SevenNet-0 (machine-learned potential) run on BaCa2PbO [No. 123], ε_biax = +0.5% in the (100) plane finished: strain energy = 0.246 meV atom⁻¹, average in-plane stress (tensile positive) = 0.282 GPa
WC run on BiSbSe3, freestanding sheet, +4.8% equibiaxial in-plane strain finished: VBM depth below vacuum = 5.72 eV
mBJ run on AlGa3O6 [No. 146], biaxially strained by +1.6% in the (10-10) plane, cell otherwise fixed finished: theoretical electronic band gap = 5.00 eV [observed: Al0.5Ga1.5O3 (alloy, monoclinic beta, C2/m): band gap 5.15 eV (film, XPS energy loss onset)]
DFT (PBEsol) run on cubic rubidium sulphide, at a pressure of 1 GPa finished: lowest zone-center optical phonon frequency (negative if imaginary) = 88.19 cm^-1, average high-frequency dielectric constant = 3.302, long-wavelength refractive index n∞ averaged over polarisation directions = 1.817, Δn (ne − no) = 0.000
DFT (r2SCAN) run on wurtzite aluminium nitride [No. 186] (remark: without LO-TO splitting) finished: highest optical phonon frequency at Γ = 743 cm^-1 [observed: AlN (F-43m): highest zone-centre phonon 646 cm⁻¹ (film, infrared spectroscopic ellipsometry)]
vdW-DF2 run on LiBiO2 [P4mm] finished: volume per atom = 15.9 Å^3/atom [observed: LiBiO2 (Ibam): volume 14.51 Å³/atom (diffraction)]
DFT (PBEsol) run on IrRhCo2 [Cm], -2% uniaxial strain along [010] finished: largest Rh–ligand distance in the first coordination shell = 2.625 Å, avg. transverse strain εT = 0.483 %
DFT (LDA) run on magnesium silicon nitride (MgSiN2) [No. 160] finished: volume per atom = 10.7 Å^3/atom
GW (G0W0 from PBE) run on ScBN2 [No. 156] finished: theoretical electronic band gap = 3.19 eV
DFT (LDA) run on GaBP2 [No. 115] (remark: without LO-TO splitting) finished: highest optical phonon frequency at Γ = 677 cm^-1
rSCAN run on Bi6Se2Te7 [No. 12] finished: hole effective mass (harmonic mean over directions) = 0.204 m₀
PET-OMat-S (machine-learned potential) run on TaMoCo6 [No. 187], ε_biax = -2.25% in the (0001) plane finished: strain energy = 19.59 meV atom⁻¹, average in-plane stress (tensile positive) = -12.48 GPa
DFT (r2SCAN) run on Al2SeS, freestanding sheet, +2% equibiaxial in-plane strain finished: hole effective mass (harmonic mean over directions) = 2.533 m₀, strain energy = 7.548 meV atom⁻¹, mean normal membrane stress (tension positive) = 2.042 N/m
DFT (PBEsol) run on LaYLuScO6 [R3] finished: volume per atom = 15.6 Å^3/atom
GFN1-xTB (tight binding) run on Mo3ReS8 [No. 25], ε_biax = -1% in the (010) plane (remark: doubtful: it relaxed to a cell whose proportions differ from the given one's by over 8%) finished: volume per atom = 17.4 Å^3/atom
AM05 run on Mn2SeTe [P-6m2], -3.6% uniaxial strain along [0001] finished: average vF = 3.079 10⁵ m/s, largest single-site spin moment (m_max) = 3.723 μB